First-principles data

1. Zr3Ti3In2C2 (space group P4mm): LAK (remark: doubtful: it includes the strain energy of another functional's geometry) E − E(P-4m2 ordering) 5.504 meV per atom
2. AgNiPdSn (space group P3m1): revPBE (remark: doubtful) N(E) within ~0.2 eV of EF 0.683 states/eV per atom
3. MgGe2ZrO5 (space group P3m1), +1.5% (0001) biaxial strain, out-of-plane dimension fixed: r2SCAN+rVV10 (remark: doubtful) conduction-band effective mass 0.76 m_0
4. rock salt NaCl (space group Fm-3m): DFT (PBE) (remark: without LO-TO splitting) highest phonon wavenumber at q = 0 (without LO–TO splitting) 153 1/cm [observed: NaCl (Fm-3m): highest zone-centre phonon = 164 cm⁻¹ (film, far-infrared transmission)]
5. InScAl2N4 (space group Cm): DFT (PBEsol) hole effective mass (harmonic mean over directions) 1.308 m_0
6. MgHg4S5 (space group I-4m2): DFT (r2SCAN) bulk modulus K 59 GPa
7. WMoPtSi3 (space group Amm2): MACE-MPA-0 (machine-learned potential) Voigt–Reuss–Hill shear modulus 77.44 GPa, Young's modulus E in the Hill approximation 209.3 GPa, Poisson's ratio (Voigt–Reuss–Hill average) 0.351, vL (polycrystal) 5.584 km s⁻¹, transverse elastic wave velocity in the polycrystal 2.675 km s⁻¹, θD^el 369.0 K
8. GeY2Sb2Te7 (space group P3m1), (0001)-plane biaxial strain: -3%: rev-vdW-DF2 strain perpendicular to the (0001) plane 2.259 %
9. BaTaInSi2 (space group Cmmm): DFT (PBE) mass per unit volume 6.904 g/cm³, average distance from each atom to its closest neighbor 2.762 Å, unit-cell parameter a 11.16 Å, length of lattice vector b 11.34 Å, unit-cell parameter c 3.720 Å, average nearest-neighbor distance at the 6-coordinate Ta site 2.685 Å
10. SnSi3Ge4 (space group P-4m2): DFT (r2SCAN) conduction-band effective mass 0.29 m_0
11. SnGeSi (space group Pmm2), +1.5% [001] uniaxial strain, lateral dimensions fixed: DFT (PBEsol) N(E) within ~0.4 eV of EF 0.116 states/eV per atom, strain-induced change in total energy 1.538 meV per atom, uniaxial tensile stress (negative in compression) 1.317 GPa
12. SiSn (space group R-3m): DFT (PBE) N(E) within ~0.2 eV of EF 0.225 states/eV per atom
13. Ti2SeTe3 (space group P3m1): rev-vdW-DF2 total DOS at the Fermi energy 0.287 states/eV per atom, Voigt–Reuss–Hill shear modulus 13.29 GPa, Young's modulus E in the Hill approximation 35.18 GPa, C11 82.77 GPa, C12 30.56 GPa, C13 17.21 GPa
14. RbLiS2 (space group P3m1): hybrid DFT (HSE06) calculated bandgap energy 2.47 eV
15. sulphur (space group P3221), (0001)-plane biaxial strain: -0.75%: PBEsol+D3 hole effective mass (harmonic mean over directions) 1.326 m_0, strain-induced change in total energy 0.292 meV per atom, ⟨σ∥⟩ (tension positive) -0.275 GPa
16. Th3Ge2 (space group P4/mbm): DFT (PBEsol) lowest q = 0 optical phonon frequency ν_opt (minus sign if imaginary) 63.39 1/cm
17. BaHgO2 (space group R-3m): MACE-MPA-0 (machine-learned potential) bulk modulus K 51 GPa
18. PbSi4CGe4 (space group Imm2), (001)-plane biaxial strain: +1%: DFT-LDA strain-induced change in total energy 1.690 meV per atom, ⟨σ∥⟩ (tension positive) 1.275 GPa
19. ZnScAlO4 (space group Imma): MACE-MPA-0+D3(BJ) (machine-learned potential) Voigt–Reuss–Hill shear modulus 80.98 GPa, Young's modulus E in the Hill approximation 211.4 GPa, Poisson's ratio (Voigt–Reuss–Hill average) 0.305, vL (polycrystal) 8.093 km s⁻¹, transverse elastic wave velocity in the polycrystal 4.282 km s⁻¹, θD^el 644.4 K
20. Sr2MnSnO6 (space group P4/mmm): DFT (PBEsol) (remark: not the ground state) E_form -2.30 eV atom⁻¹
21. InLuO3 (space group P3m1): MACE-MPA-0 (machine-learned potential) Voigt–Reuss–Hill shear modulus 29.23 GPa, Young's modulus E in the Hill approximation 82.52 GPa, C11 256.1 GPa, C12 159.7 GPa, C13 113.8 GPa, C33 170.8 GPa
22. 2H-tungsten diselenide: PBE+D3(BJ) (remark: without LO-TO splitting) highest phonon wavenumber at q = 0 (without LO–TO splitting) 306 1/cm [observed: highest zone-centre phonon = 310 cm⁻¹ (resonant Raman scattering)]
23. VCuBr2F (space group P2/m): rSCAN calculated bandgap energy 0.66 eV
24. Sn2S3Te, two-dimensional crystal: DFT (PBE) (remark: doubtful: the cells may differ in a second way, such as a distortion that only some of them made, so their differences needn't come from the stated change) average distance from each atom to its closest neighbor 2.656 Å, vertical distance between the top and bottom atoms 3.361 Å, unit-cell parameter a 3.788 Å, length of lattice vector b 6.586 Å, average nearest-neighbor distance at the 6-coordinate Sn site 2.693 Å